DFT results

Li4AlH3O2 [R-3m] by r2SCAN+D4 → ΔH<sub>f</sub> -1.48 eV per atom
InNbS<sub>2</sub> (indium niobium sulfide) [P-6m2] by optB86b-vdW → ΔH<sub>f</sub> -0.98 eV per atom
Ge5 Sb2 Se8 [Cm] by rev-vdW-DF2 → ΔH<sub>f</sub> -0.25 eV per atom
LiIrO<sub>3</sub> (lithium iridium oxide) [R3c] by r2SCAN → ΔH<sub>f</sub> -1.26 eV per atom
Ni<sub>7</sub>Cu<sub>2</sub>Be<sub>3</sub>Si<sub>2</sub> (nickel copper beryllium silicide) [R-3m] by r2SCAN → ΔH<sub>f</sub> -0.34 eV per atom
LiAgO<sub>2</sub> (lithium silver oxide) [Pnma] by r2SCAN → ΔH<sub>f</sub> -0.82 eV per atom
Cl6 Dy4 O3 [P-31m] by r2SCAN+rVV10 → ΔH<sub>f</sub> -3.27 eV per atom
sodium orthoniobate [C2/m] by r2SCAN+rVV10 → ΔH<sub>f</sub> -2.42 eV per atom
Ba<sub>2</sub>ZnSe<sub>3</sub> (barium zinc selenide) [Cmc2<sub>1</sub>] by r2SCAN+rVV10 → ΔH<sub>f</sub> -1.84 eV per atom
Y<sub>3</sub>Ru<sub>2</sub>Ge<sub>3</sub> (yttrium ruthenium germanide) [Cmcm] by r2SCAN+rVV10 → ΔH<sub>f</sub> -0.86 eV per atom
Ac1 B2 C2 [I4/mcm] by r2SCAN → ΔH<sub>f</sub> -0.43 eV per atom
praseodymium oxytelluride [I4/mmm] by r2SCAN → ΔH<sub>f</sub> -3.14 eV per atom
O6 Rb1 Te2 Tl3 [P6<sub>3</sub>/m] by r2SCAN+rVV10 → ΔH<sub>f</sub> -1.18 eV per atom
PdAu<sub>2</sub>O<sub>4</sub> (palladium gold oxide) [Cmmm] by r2SCAN → ΔH<sub>f</sub> -0.26 eV per atom
CaPbTi2O6 [Amm2] by r2SCAN+rVV10 → ΔH<sub>f</sub> -3.04 eV per atom
beta-silicon nitride [P6<sub>3</sub>/m] by r2SCAN → ΔH<sub>f</sub> -1.28 eV per atom [measured: formation enthalpy -828 kJ/mol (powder, 298.15 K, fluorine combustion calorimetry)]
Ra-Ba-Pt compound RaBaPt [R3m] by r2SCAN → ΔH<sub>f</sub> -0.68 eV per atom
TlCuMnSe<sub>2</sub> (thallium copper manganese selenide) [I-4m2] by r2SCAN → ΔH<sub>f</sub> -0.60 eV per atom
Ca<sub>2</sub>AcCu<sub>3</sub>O<sub>6</sub> (calcium actinium copper oxide) [C2/m] by r2SCAN+rVV10 → ΔH<sub>f</sub> -2.16 eV per atom
uranyl metavanadate [C2/m] by r2SCAN+rVV10 → ΔH<sub>f</sub> -2.74 eV per atom
Li-Y-Pb compound LiYPb [P6<sub>3</sub>mc], no spin by r2SCAN → ΔH<sub>f</sub> -0.67 eV per atom
cryolite-type Na<sub>3</sub>LuF<sub>6</sub> by r2SCAN → ΔH<sub>f</sub> -3.51 eV per atom
MoCrB<sub>2</sub> (molybdenum chromium boride) [I4<sub>1</sub>md] by PBE → ΔH<sub>f</sub> -0.49 eV per atom
silver aluminium telluride [P-4m2] by r2SCAN+rVV10 → ΔH<sub>f</sub> -0.37 eV per atom